HSE06 predicts that the Ga₂GeBi(110) surface in I4̄2d, tetragonal (8.5 Å film) has a workfunction of 3.98 eV.
LDA gives TiNbSb in P4/nmm a N(E) within ~0.2 eV of EF of 0.618 states/eV per atom.
r2SCAN+D3(BJ) predicts that a sheet of CuC4NH3I in P-1 (2 layers) has a conduction band minimum below the vacuum level of 3.57 eV.
HSE06 gives the Ti₄TaRu₃Al₂(110) surface in P4mm, tetragonal (8.5 Å film) (remark: doubtful: it includes the strain energy of another functional's geometry) a surface energy of 2.07 J m⁻².
LDA predicts that Cs2SbSnH in P-1 has a computed widest gap in the density of states around EF of 0.201 eV and a computed gap between the highest occupied and lowest unoccupied levels of 0.201 eV.
mBJ gives a neutral magnesium vacancy defect in Mg₂FeH₆ (magnesium iron hexahydride) in Fm3̄m, cubic (36-atom cell) a M_tot per cell of 2 μ_B and a maximum local spin moment of 0.558 μ_B.
PBEsol gives a neutral copper-on-zirconium antisite defect in CuMnZrS₄ in Imma, orthorhombic (28-atom cell) a N(E) within ~0.4 eV of EF of 0.506 states/eV per atom, a spin polarization around the Fermi energy of 2.97 %, a M_tot per cell of 11.87 μ_B and a maximum local spin moment of 2.926 μ_B.
mBEEF predicts that a neutral native barium interstitial in Ba₂SrCaSe₄ in P2/m, monoclinic (32-atom cell, from the pure elements) (remark: doubtful: it includes the strain energy of another functional's geometry) has a defect formation enthalpy ΔHf of 3.33 eV.
r2SCAN+SOC gives Hf₃CuZn₈ in Cm, monoclinic a N(E) within ~0.4 eV of EF of 0.572 states/eV per atom.
r2SCAN gives LaLu₃Te₂SeS in Pm, monoclinic a mean atomic volume of 25.6 Å³/atom.
HSE06 predicts that the (101) surface of CaMg5Y4 in P4/mmm (11.1 Å film) has a workfunction of 3.13 eV.
PBEsol predicts that the (110) surface of HfMoO4 in I41/amd (5.3 Å film) has a surface energy of 1.78 J m⁻².
r2SCAN+rVV10 gives Mn substituting for Ir in Mg6IrBi2 in P31m (1 in 6) (remark: doubtful) a M_tot per cell of 3.381 μ_B.
LDA predicts that a substitutional tellurium impurity at the sulfur site (site 4 of 6) in a sheet of Sb₃AsS₆ (1 in 18) has an ionization potential (IP) of 5.46 eV.
r2SCAN-L predicts that Sn substituting for Sb (5-fold site) in Sr2MgIr4Sb3 in P-4m2 (1 in 12) has a substitution energy E_sub of 0.10 eV.
Measurements on LiLa2RuO6 (P21/c) find an ordered moment of 2.2 μB (for Ru, give or take 0.2, by neutron diffraction). r2SCAN predicts that LiLa₂RuO₆ in P2₁/c, monoclinic (remark: not the ground state; doubtful: differences from other cells or methods may come from unequal k-meshes, smearings or other settings) has a maximum local spin moment of 1.744 μ_B.
HSE06 predicts that Hf2TaAg in Ama2 has a computed bandgap of 0.00 eV.
LDA+U predicts that the Li₃SbNi₂O₆(010) surface in C2/m, monoclinic (8.9 Å film) has a magnetic moment of 0.33 μB/atom.
r2SCAN gives a substitutional zinc impurity at the copper site in Zr₃NiCu₂Al₃ in P31m, trigonal (1 in 6) a substitution energy E_sub of -0.17 eV.
r2SCAN+SOC predicts that a substitutional hafnium impurity at the strontium site in Sr₂CaInN in P4/mmm, tetragonal (1 in 12) (remark: doubtful: it includes the strain energy of another functional's geometry) has a substitution energy E_sub of -1.22 eV.
HSE12s predicts that the GdAu₂Si₂(100) surface in I4/mmm, tetragonal (4.2 Å film) has a workfunction of 4.29 eV.
r2SCAN+D3(BJ) gives a substitutional rhodium impurity at the selenium site (site 2 of 2) in γ-indium monoselenide (1 in 14) a unit-cell parameter a of 4.032 angstrom, a cell parameter along the c axis of 23.98 angstrom, a mean distance between the dopant and its 3 nearest neighbours of 2.587 angstrom and a lattice volume change on a per-atom basis of -5.084 %.
SG4 predicts that Nb₂V₃Al in P6₃/mmc, hexagonal has a N(E) within ~0.4 eV of EF of 1.100 states/eV per atom.
SevenNet-l3i5+D3(BJ) (machine-learned potential) predicts that Mg₂Cu₄Si₂S₂SbTe₅ in P1, triclinic (close pair) has a pair interaction energy (negative = attractive) of -0.054 eV.
HSE06 predicts that Hf₄Ir₃RhAs₄ in P4̄3m, cubic has a computed bandgap of 0.52 eV.
HSEsol gives the Ba₃SiCl₂(100) surface in Immm, orthorhombic (9.4 Å film) an ionization potential (IP) of 2.25 eV.
HSEsol predicts that a free-standing 2D crystal of Ge₆SnTe₈ in R3̄, rhombohedral (2 layers) has a computed lowest direct band-gap energy E_dir of 0.643 eV.
PET-OMAD-S (machine-learned potential) predicts that a neutral sulfur vacancy defect (next to 1 Cd and 3 Zn) in Cd₂Zn₃S₂Te₃ in R3m, rhombohedral (30-atom cell, from the pure elements) has a defect formation enthalpy ΔHf of 2.50 eV.
HSE12s gives WVO₄ in Pmn2₁, orthorhombic (remark: doubtful: the k-mesh, or the interpolation on it, may be too coarse) a magnetic moment of 0.35 μB/atom.
r2SCAN predicts that Al₂B₃P₄As in R3m, rhombohedral has an average electron effective mass of 0.40 m₀.
HSE06 gives the (100) surface of HfPtPdCu in I-4m2 (7.9 Å film) (remark: doubtful: it includes the strain energy of another functional's geometry) a surface energy of 2.15 J m⁻².
r2SCAN+rVV10 gives Cd substituting for In (site 2 of 2) in KYIn2Cl6 in R3 (1 in 6) (remark: doubtful: it relaxed to a cell whose proportions differ from the given one's by over 8%) a M_tot per cell of 1 μ_B and a maximum local spin moment of 0.471 μ_B.